First-principles data

orthorhombic Ni₂Co₄Hf₃Si₆ (F222, no. 22) by GGA-PBE -> density of states within about 0.4 eV of the Fermi energy 0.628 states/eV per atom
orthorhombic Ni₃PdCo₂Mn₂ (Pmm2, no. 25) by PET-OMat-S (machine-learned potential) (remark: without LO-TO splitting) -> highest Γ-point phonon frequency 273 1/cm
tetragonal In₂CO (P4/mmm, no. 123), +2% biaxial strain parallel to (001), zero out-of-plane strain by MACE-MPA-0 (machine-learned potential) -> E_strained − E_unstrained 8.435 meV per atom, mean in-plane stress σ_∥ (positive = tensile) 4.718 GPa
tetragonal ordered PbZr₀.₅Ti₀.₅O₃ (P4mm, no. 99), +1.2% isotropic strain within the (001) plane by HSE -> calculated E_g 2.98 eV
monoclinic ordered Sn₀.₅Ge₀.₅Se₀.₂₅S₀.₂₅Te₀.₅ (Pm, no. 6), -1.5% isotropic strain within the (001) plane by r2SCAN+rVV10 (remark: doubtful) -> E_strained − E_unstrained 3.106 meV per atom
zinc-blende GaAs (F-43m), -1% uniaxial strain along [001] by WC -> E_strained − E_unstrained 0.549 meV per atom, uniaxial stress σ (positive in tension) -0.759 GPa
KBe2BO3F2 (R32), +0.8% uniaxial strain along [11-20] by mBJ -> hole effective mass m_h* harmonically averaged over directions 4.051 mₑ
hexagonal zinc monoselenide (ZnSe) (P6₃/mmc, no. 194) by PET-OMAD-S+D3(BJ) (machine-learned potential) -> total energy per atom referenced to the zinc-blende (B3) structure 211.8 meV per atom
NbWO4 (P21/c) by PW91 -> density of states within about 0.4 eV of the Fermi energy 0.943 states/eV per atom
tetragonal Nb₂Ta₂CN₃ (P4/mmm, no. 123), at p = 2 GPa by PET-OMat-S (machine-learned potential) -> volume per atom 10.9 Å3/atom
Mn3FeGe2O8 (Imma) by PBE+U -> highest spin moment of any atom 4.620 Bohr magnetons
MnP-type cobalt monoarsenide, -1.5% isotropic strain within the (001) plane by GGA-PBE -> net magnetic moment μ 0.14 Bohr magnetons per atom
tetragonal AlTiAs₂ (P-4m2, no. 115) by SevenNet-l3i5 (machine-learned potential) -> elastic stiffness constant C44 15.39 GPa, Poisson's ratio from the Hill-averaged bulk and shear moduli 0.411, longitudinal sound velocity v_l (polycrystalline) 4.736 km s⁻¹, transverse elastic wave velocity in the polycrystal 1.843 km s⁻¹, Debye temperature (elastic) 214.7 K
AuBi (P4/mmm) by r²SCAN -> density of states within about 0.4 eV of the Fermi energy 0.384 states/eV per atom
tetragonal sodium tetrahydroaluminate, -4.5% biaxial strain parallel to (001), zero out-of-plane strain by GGA-PBE -> E_strained − E_unstrained 9.519 meV per atom, mean in-plane stress σ_∥ (positive = tensile) -3.048 GPa
trigonal In₂CaSi₂O₈ (P-3c1, no. 165) by MACE-MPA-0 (machine-learned potential) -> volume per atom 15.3 Å3/atom
cubic calcium fluoride hydride (CaHF) (F-43m, no. 216) by LDA -> hole effective mass m_h* harmonically averaged over directions 2.200 mₑ
monoclinic ZrSrC₄ (C2/m, no. 12) by GGA-PBEsol -> lattice parameter a 7.294 angstrom, lattice parameter b 3.561 angstrom, unit-cell edge length c 7.176 angstrom, crystal density 4.580 g/cm^3, mean nearest-neighbour distance 1.690 angstrom, interaxial angle β in the conventional cell 118.0 °
MnSnBi (Fmmm) by r²SCAN (remark: doubtful: it includes the strain energy of another functional's geometry) -> enthalpy of formation 0.08 eV/atom
GeSi3C3Sn (Pm), +0.75% uniaxial strain along [001] by PET-OMat-S (machine-learned potential) -> E_strained − E_unstrained 0.695 meV per atom, uniaxial stress σ (positive in tension) 2.054 GPa
tetragonal ordered Ba₀.₅Sr₀.₅HfO₃ (P4/mmm, no. 123), +0.8% isotropic strain within the (001) plane by PET-MAD-S 1.6 (machine-learned potential) -> volume per atom 14.4 Å3/atom
trigonal ZnCdMgO₃ (P3m1, no. 156), -0.5% isotropic strain within the (0001) plane by r²SCAN -> volume per atom 13.2 Å3/atom
rhombohedral ordered MgSn₀.₅Si₀.₅O₃ (R3, no. 146), [0001] axis strained uniaxially by -3% by rigid-ion Morse (force field) -> volume per atom 10.1 Å3/atom
MgZrRuZn (F-43m) by GGA-PBEsol -> volume per atom 16.4 Å3/atom
Cd3HgS2Se2 (Cm) by Stillinger-Weber (force field) -> volume per atom 26.3 Å3/atom
tetragonal ordered In₀.₂₅Sc₀.₅Al₀.₂₅N (P-4m2, no. 115), +0.75% isotropic strain within the (001) plane by PET-MAD-S 1.6+D3(BJ) (machine-learned potential) -> volume per atom 13.6 Å3/atom
monoclinic NiCo₃Si₈ (C2/m, no. 12) by GGA-PBEsol -> lattice parameter a 12.48 angstrom, lattice parameter b 3.764 angstrom, unit-cell edge length c 6.518 angstrom, crystal density 5.070 g/cm^3, mean nearest-neighbour distance 2.294 angstrom, interaxial angle β in the conventional cell 100.1 °
tetragonal TlAuTe₂ (I-4m2, no. 119), -1.5% isotropic strain within the (001) plane by MACE-MPA-0 (machine-learned potential) -> lowest ω_opt(Γ) (< 0 if imaginary) 25.91 1/cm
monoclinic ordered Sc₀.₇₅Ga₀.₂₅N (P2₁/m, no. 11) by GGA-PBEsol -> calculated E_g 0.46 eV
chalcopyrite CGSe, at p = 6 GPa by revPBE+D3(BJ) -> volume per atom 20.1 Å3/atom [measured: CuGaSe2 (I-42d) at ambient pressure: volume 21.76 Å³/atom (293 K, diffraction)]
trigonal strontium cerium oxide (SrCeO₃) (P3m1, no. 156), +2.4% biaxial strain parallel to (0001), zero out-of-plane strain by r²SCAN -> calculated E_g 2.02 eV
tetragonal plumbous oxide by GW (G0W0@PBE) -> calculated E_g 1.83 eV [measured: band gap 1.9 eV (litharge (α, tetragonal))]